Computed values

Cl2 H1 In1 [P4/mmm, no. 123] | GGA-PBE | volume 24.9 Å³/atom
W2MoO9 [Cmmm] | PET-MAD-S 1.6 (machine-learned potential) | volume 14.9 Å³/atom
(11-20) Au1 Bi1 Cu1 Sn1 surface [P3m1, no. 156], 4.4 Å thick | r²SCAN | work function 4.40 eV
CdP2 [I4122] | LDA | volume 21.0 Å³/atom; vs experimental value: CdP2 (Pna21): volume 23.07 Å³/atom (diffraction)
AgCuAl2 [P-6m2] | EAM (force field) (remark: doubtful: it relaxed to a cell whose proportions differ from the given one's by over 8%) | volume 15.6 Å³/atom
(1 1 1) face-centered cubic Au surface, 21.6 Å thick | LDA (VWN) | density of states within about 0.2 eV of the Fermi level 0.312 states/eV per atom
C1 Ge1 Si10 [Cm, no. 8] | r²SCANh | calculated band gap 0.61 eV
(0 1 0) Bi1 Li2 Lu1 S4 surface [C2/m, no. 12], 7.7 Å thick | GGA-PBEsol | calculated band gap 2.33 eV
L10 NiFe [P4/mmm] | GGA-PBEsol | density of states within about 0.2 eV of the Fermi level 0.620 states/eV per atom | mean Fermi velocity 4.495 10⁵ m/s | spin polarisation near the Fermi level -34.47 % | largest spin moment on one atom 2.558 μB; vs experimental value: NiFe (alloy, Fm-3m): ordered moment 2.6 μB (for Fe, neutron diffuse scattering)
Cd4Zn2S3Se3 [P3m1], neutral Se vacancy (next to 4 Cd), 36-atom cell | HSE06@PBE | calculated widest gap near the Fermi level 1.694 eV | calculated gap between filled and empty levels 1.694 eV
(1 1 0) Mg1 O2 Zn1 surface [P4/mmm, no. 123], 10.5 Å thick | GGA-PBEsol | electron affinity 2.94 eV
Ge1 Mg1 O6 Si1 Zn1 [R3, no. 146] | HSE06@PBE | calculated band gap 5.31 eV